DFT results

When SnGeSi4 (010) (Imm2, no. 44) (H-terminated 4.0 Å slab) is calculated with PBE, the computed smallest direct gap is 1.534 eV.

When the (001) surface of LiAlO2 (P41212) (9.4 Å film) is calculated with LDA, the computed smallest direct gap is 3.798 eV.

We ran PBE0@PBE on In2GaAlN4 (11-20) (P3m1, no. 156) (8.4 Å thick layer) and found that its computed smallest direct gap is 2.462 eV.

When the (010) surface of InAlN2 (Cm) (8.3 Å film) is calculated with PBEsol, the computed smallest direct gap is 1.087 eV. In experiments on Al0.5In0.5N (alloy, wurtzite, P63mc), the optical gap is 2.56 eV (film, sputtered on sapphire, degenerate n-type 10^20-10^21 cm-3, Burstein-Moss shifted).

When HfSTe (P63mc) is calculated with r2SCAN (remark: doubtful: the gap is so narrow that the bands may be crossed or inverted), the computed smallest direct gap is 0.663 eV.

When LaYO3 (001) (C2/m, no. 12) (5.7 Å thick layer) is calculated with HSE06, the computed smallest direct gap is 4.659 eV.

When the (100) surface of Mg5ZnO6 (C2/m) (12.8 Å film) is calculated with PBEsol, the computed smallest direct gap is 3.190 eV.

When In2Ga3As5 (C2) is calculated with HSE06@PBE, the computed smallest direct gap is 0.729 eV. Measurements on Ga0.6In0.4As (alloy, F-43m) find a band gap of 0.9 eV (polycrystal, direct, n-type, extrapolated to 0 K, optical absorption).

When InGaAlAs3 (11-20) (P3m1, no. 156) (4.2 Å thick layer) is calculated with rVV10, the computed smallest direct gap is 1.730 eV.

We ran HSE06@PBE on Cs2SiF6 (Fm-3m, no. 225) and found that its computed smallest direct gap is 9.472 eV.

When tetragonal HfO2 is calculated with LDA, the computed smallest direct gap is 4.594 eV. In the lab, HfO2 (phase not stated) shows a smallest direct gap of 5.9 eV.

We ran HSE06@PBE on monoclinic AlGaO3 and found that its computed smallest direct gap is 5.017 eV. As measured, AlGaO3 (alloy, R-3c) has a band gap of 6.45 eV (film, XPS energy-loss onset).

We ran HSE06@PBE on zinc-blende CdTe (110) (F-43m, no. 216) (9.4 Å thick layer) and found that its computed smallest direct gap is 2.011 eV. When bulk CdTe (F-43m) is measured, the band gap is 1.44 eV.

When PbSnS2 (10-10) (R-3m, no. 166) (5.9 Å thick layer) is calculated with HSE06@PBE, the computed smallest direct gap is 1.005 eV.

We ran PBE+D3 on the (010) surface of GeSiN2O (Cm) (4.5 Å film) and found that its computed smallest direct gap is 0.756 eV.

When body-centered tetragonal ZnO (100) (11.2 Å thick layer) is calculated with HSE06@PBE, the computed smallest direct gap is 2.652 eV. Experiment gives bulk ZnO (P63mc) a band gap of 3.44 eV (0 K).

We ran HSE06 on the (110) surface of rock-salt BaTe (Fm-3m) (5.0 Å film) and found that its computed smallest direct gap is 3.145 eV.

We ran HSE06@PBE on Ge2PBr (Pmn21, no. 31) and found that its computed smallest direct gap is 1.698 eV.

When a freestanding sheet of HfSSe (P2/m, no. 10) (number of layers: 2) is calculated with HSE06@PBE, the computed smallest direct gap is 1.587 eV.

We ran PBE on orthorhombic ZnSb (010) (7.8 Å thick layer) and found that its computed smallest direct gap is 0.762 eV.

We ran r2SCAN on a freestanding sheet of 2H-WSSe (P63mc, no. 186) (number of layers: 3) and found that its computed smallest direct gap is 0.541 eV. In experiments on WSSe (alloy, P63/mmc), the optical gap is 1.77 eV (1 layer, micro-photoluminescence peak).

We ran r2SCAN on HgZnSeTe (11-20) (P3m1, no. 156) (10.8 Å thick layer) and found that its computed smallest direct gap is 1.130 eV.

We ran PBEsol on Na2Be2O3 (P21/c, no. 14) and found that its computed smallest direct gap is 4.331 eV.

When BiSb3Se2Te4 (Pm, no. 6) is calculated with r2SCAN+D3(BJ), the computed smallest direct gap is 0.307 eV.